{"formula": "HgCdSTe", "sg": "R3m", "case": "-0.75% (10-10) biaxial strain", "xc": "DFT-PBEsol", "volume [Å³ per atom]": 29.2}
{"formula": "Ca2SnPBr3", "sg": "P4/mmm", "case": "ε_[100] = -0.75%, uniaxial", "xc": "SevenNet-l3i5 (machine-learned potential)", "volume [Å³ per atom]": 29.4}
{"formula": "CoPt2Al", "sg": "P3m1", "case": "at 10 GPa", "xc": "DFT-PBEsol", "volume [Å³ per atom]": 13.2}
{"formula": "Al3GaO6", "sg": "R32", "case": "R32 ordering, 39% unlike pairs", "xc": "MACE-MPA-0 (machine-learned potential)", "volume [Å³ per atom]": 9.0}
{"formula": "CaZrTa2O8", "sg": "C2", "case": "-0.5% (100) biaxial strain", "xc": "MACE-MPA-0 (machine-learned potential)", "volume [Å³ per atom]": 12.0}
{"formula": "WSTe", "sg": "R3m", "xc": "optB88-vdW", "volume [Å³ per atom]": 22.1}
{"formula": "TaNb3S8", "sg": "P-6m2", "xc": "GFN1-xTB (tight binding)", "volume [Å³ per atom]": 16.4}
{"formula": "WMoO6", "sg": "P4mm", "case": "+1% (001) biaxial strain", "xc": "DFT-PBE", "volume [Å³ per atom]": 14.6}
{"formula": "Ba2ZrPbO6", "sg": "P4/mmm", "xc": "DFT-PBE", "volume [Å³ per atom]": 15.6}
{"formula": "MgFeSe2", "sg": "Cm", "xc": "DFT-PBE", "volume [Å³ per atom]": 25.0}
{"formula": "Sm2Co3Ge5", "sg": "C2/c", "xc": "DFT-PBE", "volume [Å³ per atom]": 16.8}
{"formula": "MgCdS2", "sg": "R-3m", "case": "-0.8% uniaxial strain along [11-20]", "xc": "PBE+D4", "volume [Å³ per atom]": 18.7}
{"formula": "NaCl-type HfC", "case": "pressure: 20 GPa", "xc": "DFT-r2SCAN", "volume [Å³ per atom]": 11.6}
{"formula": "Cd2ZnTe3", "sg": "I-4m2", "xc": "rev-vdW-DF2", "volume [Å³ per atom]": 34.0}
{"formula": "Ta2W2Mo", "sg": "I4mm", "case": "+3% (001) biaxial strain", "xc": "DFT-PBE", "volume [Å³ per atom]": 17.4}
{"formula": "HfO2", "sg": "P42/nmc", "xc": "DFT-PBE", "volume [Å³ per atom]": 11.3, "measured": "HfO2 (P21/c): volume = 11.53 Å³/atom (diffraction)"}
{"formula": "WCrO6", "sg": "P4mm", "xc": "revTPSS", "volume [Å³ per atom]": 13.5}
{"formula": "YReRu2Si2", "sg": "Cmmm", "xc": "SevenNet-0 (machine-learned potential)", "volume [Å³ per atom]": 16.4}
{"formula": "Bi2RuFeO6", "sg": "R3", "xc": "SevenNet-l3i5 (machine-learned potential)", "volume [Å³ per atom]": 12.8}
{"formula": "α-Ti", "sg": "P63/mmc", "xc": "revTPSS", "volume [Å³ per atom]": 16.8, "measured": "volume = 17.64 Å³/atom (diffraction)"}
{"formula": "cubic Li3Bi", "case": "-1.2% (001) biaxial strain", "xc": "CHGNet 0.3.0 (machine-learned potential)", "volume [Å³ per atom]": 19.8}
{"formula": "HgZnTe2", "sg": "P3m1", "case": "ε_[0001] = +1%, uniaxial", "xc": "DFT-PBE", "volume [Å³ per atom]": 33.6}
{"formula": "Cs2SiF6", "sg": "Fm-3m", "xc": "CHGNet 0.3.0 (machine-learned potential)", "volume [Å³ per atom]": 20.4, "measured": "volume = 19.52 Å³/atom (diffraction)"}
{"formula": "Cd4HgTe5", "sg": "I-4", "case": "+1% biaxial strain in the (001) plane", "xc": "Stillinger-Weber (force field)", "volume [Å³ per atom]": 34.2}
{"formula": "ZrPtGe2", "sg": "Pmn21", "case": "+3.6% (010) biaxial strain", "xc": "DFT-PBEsol", "volume [Å³ per atom]": 17.9}
{"formula": "kesterite Cu2NiSnS4", "case": "-2.25% (001) biaxial strain", "xc": "DFT-PBEsol", "volume [Å³ per atom]": 18.1}
{"formula": "GaIn6As5Sb2", "sg": "R3m", "xc": "DFT-PBEsol", "volume [Å³ per atom]": 29.3}
{"formula": "CdZn3S4", "sg": "Pm", "case": "-0.8% (100) biaxial strain", "xc": "DFT-PBEsol", "volume [Å³ per atom]": 20.3}
{"formula": "Hg2SeTe", "sg": "P3m1", "xc": "Stillinger-Weber (force field)", "volume [Å³ per atom]": 30.8}
{"formula": "Ba2TiSnO6", "sg": "Fm-3m", "case": "+1.5% (110) biaxial strain", "xc": "DFT-PBE", "volume [Å³ per atom]": 14.1}
{"formula": "KLaTi2O6", "sg": "Amm2", "case": "+2% uniaxial strain along [100]", "xc": "DFT-PBEsol", "volume [Å³ per atom]": 11.9}
{"formula": "Ti3NiSi4", "sg": "Pmm2", "case": "at 4 GPa", "xc": "PET-MAD-S 1.6 (machine-learned potential)", "volume [Å³ per atom]": 13.6}